Simulation summary

- ZnSnP2 (space group P-4m2): v2-sregTM calculated minimum vertical band gap 0.832 eV; vs observed: ZnSnP2 (I-42d): band gap = 1.62 eV
- Ru2B3 (space group P63/mmc): r2SCAN volume per atom 9.4 A^3/atom; vs observed: volume = 9.36 Å³/atom (diffraction)
- Ge3SiO8 (space group C2/m): PBEsol K0 245 GPa
- WMoRhAl9 (space group P312): PBEsol lowest ω_opt(Γ) (< 0 if imaginary) 109.4 cm-1, e-ph resistivity at 300 K (I ∥ ab) 41.65 uOhm cm, ρc (phonon-limited, 300 K) 57.81 uOhm cm, EPC constant λ 0.272, electron mean free path λ (300 K) 8.287 nm
- Ca2IrPt3 (space group R-3m): SCAN+rVV10 calculated E_gap 0.00 eV
- ScLiS2 (space group R-3m): PBEsol E_f -1.63 eV atom⁻¹
- Pb3Ge2HgTe6 (space group C2/m): vdW-DF-cx (remark: doubtful: it includes the strain energy of another functional's geometry) E_f -0.20 eV atom⁻¹
- CoPtCu10 (space group C2/m): vdW-DF-cx (remark: doubtful: it includes the strain energy of another functional's geometry) E_f 0.02 eV atom⁻¹